{"formula": "YCuTe2 (yttrium copper telluride)", "sg": "P3m1", "case": "ε_biax = +2.4% in the (10-10) plane", "xc": "DFT (PBE)", "theoretical band gap [eV]": 0.33, "experiment": "unstrained YCuTe2 (low-temperature trigonal, P-3m1): band gap = 0.6 eV (ceramic)"}
{"formula": "Cd2GeMgO4", "sg": "Amm2", "case": "constrained to the MgCd2SnO4 lattice", "xc": "DFT (PBE)", "theoretical band gap [eV]": 0.56}
{"formula": "cubic AgCl6Cs2Sb", "case": "ε_biax = +1.5% in the (001) plane", "xc": "HSE06@PBE", "theoretical band gap [eV]": 2.05}
{"formula": "zinc-blende AlP", "xc": "GW (G0W0@PBE)", "theoretical band gap [eV]": 2.40, "experiment": "band gap = 2.5 eV (sphalerite, 298 K)"}
{"formula": "NbVO5", "sg": "Cm", "xc": "DFT (r2SCAN)", "theoretical band gap [eV]": 1.96}
{"formula": "CNTiW", "sg": "P-3m1", "case": "under biaxial strain of +1.5% in the (0001) plane, other dimensions fixed", "xc": "DFT (PBE)", "theoretical band gap [eV]": 0.00}
{"formula": "cubic perovskite RbMgF3", "sg": "Pm-3m", "xc": "GW (G0W0@PBE)", "theoretical band gap [eV]": 11.33}
{"formula": "Hf2O8SiZr", "sg": "I-4m2", "xc": "rev-vdW-DF2", "theoretical band gap [eV]": 4.22}